Simulation summary

Within r²SCAN, Bi2WO6 in Aea2 (at 4 GPa) (remark: doubtful: two programs disagree under PBEsol) is found to have a shortest distance from W to its first shell of neighbours of 1.797 Å. TaSi in Cmcm was studied in OFR2, where its density of states within about 0.2 eV of the Fermi level equals 0.510 states/eV per atom and its mean Fermi velocity equals 5.521 10⁵ m/s. Within GGA-PBEsol, ordered Ga0.75Al0.25As in R3m is found to have a calculated band gap of 0.6 eV. In the lab, Ga0.75Al0.25As (alloy, F-43m) shows a band gap of 1.81 eV (film, 300 K, direct, reflectivity). HfTi2Cu3 in P-3m1 was studied in r²SCAN, where its formation energy equals -0.1 eV per atom. Within r²SCAN, CdSnSe2 in P4/mmm (on the lattice of CdHgSe2) (remark: without LO-TO splitting) is found to have a highest zone-center phonon of 150 cm⁻¹. Si2CN4 in Aea2 was studied in HSE, where its longest distance from N to its first shell of neighbours equals 1.729 Å. Within DFT-LDA, zincblende ZnSe (-3% uniaxial strain along [001]) is found to have a lowest optical phonon at the zone centre (negative if imaginary) of 218.2 cm⁻¹. In2GaSb3 in P3m1 was studied in r²SCAN, where its volume equals 33 Å³ per atom. Within PET-MAD-S 1.6 (machine-learned potential), Ta2Al3Si in Fmmm is found to have a shear modulus (Hill average) of 55.40 GPa, a Young's modulus (Hill average) of 140.4 GPa, a Poisson's ratio (Hill average) of 0.267, a longitudinal speed of sound in a polycrystal of 5.142 km/s, a transverse speed of sound in a polycrystal of 2.900 km/s and an elastic Debye temperature of 355.1 K. Within AM05, Ba2CdO3 in Immm is found to have a calculated band gap of 1.8 eV. ordered Si0.5Ge0.5O2 in Cm was studied in r²SCAN, where its highest zone-centre vibration of the computed cell equals 1096 cm⁻¹ and its energy of mixing from SiO2 and GeO2 in the I-4 structure equals 9.887 meV/atom. Sr2CrNbO6 in C2/m (at 6 GPa) was studied in r²SCAN (remark: not the ground state), where its volume equals 12 Å³ per atom. CuGa3As2Se2 in P-4m2 was studied in PET-OMAD-S (machine-learned potential), where its elastic constant C44 equals 42.35 GPa, its Poisson's ratio (Hill average) equals 0.293, its longitudinal speed of sound in a polycrystal equals 4.408 km/s, its transverse speed of sound in a polycrystal equals 2.383 km/s and its elastic Debye temperature equals 282.2 K. Within GGA-PBEsol, KZnSO4F in C2/c is found to have a formation energy of -1.8 eV per atom. ordered ZrNb0.5Ta0.5N2 in Pmm2 was studied in r²SCAN, where its formation energy equals -1.5 eV per atom. Within MACE-MPA-0 (machine-learned potential), Rb2GaScO4 in P2/m is found to have a volume of 14 Å³ per atom. La3Y in Pm-3m was studied in PET-OMAD-S (machine-learned potential), where its formation energy equals 0.1 eV per atom. Within r2SCAN+SOC, TiSi2-type TiGe2 (-0.5% biaxial strain in the (001) plane) is found to have a density of states within about 0.2 eV of the Fermi level of 0.335 states/eV per atom, an energy relative to the unstrained cell of 0.577 meV/atom and a mean in-plane stress, positive in tension of -1.128 GPa. Within SevenNet-l3i5 (machine-learned potential), Hf2GaC in R-3m (+0.75% uniaxial strain along [11-20]) is found to have a volume of 16 Å³ per atom. LuSc2AlO6 in R3 was studied in GGA-PBEsol, where its volume equals 11 Å³ per atom. Within r²SCAN, FeCu4S4 in I-42m is found to have a volume of 17 Å³ per atom. Within DFT-LDA, Na2AgPoF in P4/mmm is found to have a volume of 19 Å³ per atom. WPtRu in P4/nmm was studied in GGA-PBEsol, where its density of states within about 0.2 eV of the Fermi level equals 0.574 states/eV per atom, its shear modulus (Hill average) equals 143.4 GPa, its Young's modulus (Hill average) equals 372.9 GPa, its elastic constant C11 equals 636.3 GPa, its elastic constant C12 equals 92.90 GPa and its elastic constant C13 equals 206.3 GPa. PtCu in P4mm was studied in r²SCAN, where its formation energy equals -0.1 eV per atom. MgInBi in F-43m was studied in WC, where its longitudinal speed of sound in a polycrystal equals 2.932 km/s, its transverse speed of sound in a polycrystal equals 1.366 km/s and its elastic Debye temperature equals 148.6 K. Within GGA-PBEsol, ordered Mg0.5Zn0.5Ga2O4 in F-43m is found to have an electron effective mass of 0.25 electron masses. Within r²SCAN, Co2MnFe in P4/mmm is found to have a density of 8.264 g/cm³, a mean distance to the nearest neighbour of 2.462 Å, a mean distance from Fe to its 8 nearest neighbours of 2.462 Å and a mean distance from Mn to its 8 nearest neighbours of 2.462 Å. Within r2SCAN-L, Zn2SiO4 in Cmmm is found to have a volume of 10 Å³ per atom. As measured, Zn2SiO4 (R-3) has a volume of 12.52 Å³/atom (diffraction). Bi2OS2 in P4/nmm was studied in r2SCAN+D3(BJ), where its lowest optical phonon at the zone centre (negative if imaginary) equals 24.84 cm⁻¹. Within GGA-PBEsol, ordered GaP0.75As0.25 in P3m1 (-1% biaxial strain in the (11-20) plane) is found to have a volume of 20 Å³ per atom. Ti2WAl in P4/mmm was studied in r²SCAN, where its formation energy equals -0.3 eV per atom. Within vdW-DF3-opt2, GeS in P21/m is found to have a volume of 24 Å³ per atom. When GeS (Pnma) is measured, the volume is 20.48 Å³/atom (diffraction).